Computed values

Q: What does PBE+D3(BJ) give for trigonal SnWS3Se (space group P3m1) (+1% biaxial strain in the (0001) plane)?
A: The average volume per atom is 20.4 Å^3/atom.

Q: What does MACE-MPA-0 (machine-learned potential) give for tetragonal BaPbTiO4 (space group I4mm)?
A: The average volume per atom is 15.3 Å^3/atom.

Q: What does MACE-MPA-0 (machine-learned potential) give for NiPt (space group P2)?
A: The average volume per atom is 13.6 Å^3/atom.

Task: estimate the SevenNet-0 (machine-learned potential) result for CrPdOSe (space group Pm) (-0.8% uniaxial strain along [001]) (remark: doubtful: it relaxed to a cell whose proportions differ from the given one's by over 8%).
Answer: average volume per atom 15.6 Å^3/atom

Task: estimate the PBEsol result for Ge2Sc2SeTe4 (space group Cm).
Answer: average volume per atom 26.8 Å^3/atom

Experimentally, HfN (Fm-3m) has a volume of 11.53 Å³/atom (diffraction).
Q: What does WC give for rock-salt hafnium nitride (space group Fm-3m)?
A: The average volume per atom is 11.4 Å^3/atom.

Q: What does PET-MAD-S 1.6 (machine-learned potential) give for GeSiO4 (space group C2) (+1.5% uniaxial strain along [100])?
A: The average volume per atom is 15.5 Å^3/atom.

Q: What does PET-OMat-S (machine-learned potential) give for monoclinic Y3Sc2InN6 (space group Cm) (-1.5% biaxial strain in the (010) plane)?
A: The average volume per atom is 13.1 Å^3/atom.

Task: estimate the PBEsol result for orthorhombic HfSnS4 (space group Cmmm) (-0.75% uniaxial strain along [100]).
Answer: average volume per atom 22.4 Å^3/atom

Task: estimate the PBEsol result for tetragonal TaMo2 (space group I4/mmm).
Answer: average volume per atom 16.0 Å^3/atom

Q: What does PBE give for hexagonal Hf2NCl (space group P-6m2)?
A: The average volume per atom is 14.8 Å^3/atom.

Task: estimate the rev-vdW-DF2 result for tetragonal HfTiN2 (space group P4/mmm).
Answer: average volume per atom 10.6 Å^3/atom

Q: What does MACE-MPA-0 (machine-learned potential) give for hexagonal Ag2CuNbO4 (space group P-6m2)?
A: The average volume per atom is 13.9 Å^3/atom.

Task: estimate the EAM (force field) result for W4Ag (space group Fmmm) (+2.4% biaxial strain in the (001) plane).
Answer: average volume per atom 16.9 Å^3/atom

Q: What does vdW-DF-cx give for CuPt-type InGaAs2 (+1.5% uniaxial strain along [0001])?
A: The average volume per atom is 26.6 Å^3/atom.

Experiment gives AuBr (I41/amd) a volume of 27.85 Å³/atom (diffraction).
Q: What does AM05 give for tetragonal AuBr (gold(I) bromide) (space group I41/amd)?
A: The average volume per atom is 30.3 Å^3/atom.

Q: What does PET-MAD-S 1.6 (machine-learned potential) give for orthorhombic MgZn4O5 (space group Imm2) (+1.2% uniaxial strain along [010])?
A: The average volume per atom is 11.8 Å^3/atom.

Task: estimate the rev-vdW-DF2 result for trigonal Ge2As2Te5 (space group P-3m1) (+1.5% uniaxial strain along [11-20]).
Answer: average volume per atom 27.8 Å^3/atom

Task: estimate the PET-MAD-S 1.6+D3(BJ) (machine-learned potential) result for trigonal Mo4SSe7 (space group P3m1) (+1% biaxial strain in the (0001) plane).
Answer: average volume per atom 20.6 Å^3/atom

In the lab, WO2 (P21/c) shows a volume of 11.09 Å³/atom (diffraction).
Q: What does PBEsol give for rutile tungsten dioxide (space group P42/mnm)?
A: The average volume per atom is 11.0 Å^3/atom.

Task: estimate the SevenNet-0 (machine-learned potential) result for rhombohedral CdB2HfO6 (space group R-3) (at 6 GPa).
Answer: average volume per atom 10.7 Å^3/atom

Task: estimate the MACE-MPA-0 (machine-learned potential) result for rhombohedral BVSi2 (space group R3m) (at 8 GPa).
Answer: average volume per atom 11.3 Å^3/atom

Task: estimate the GFN1-xTB (tight binding) result for WMoS4 (space group P-6m2) (+1% uniaxial strain along [0001]) (remark: doubtful: it relaxed to a cell whose proportions differ from the given one's by over 8%).
Answer: average volume per atom 17.5 Å^3/atom

Q: What does PBE+D3(BJ) give for trigonal Ga2SeS (space group P3m1) (-4.5% biaxial strain in the (0001) plane)?
A: The average volume per atom is 21.6 Å^3/atom.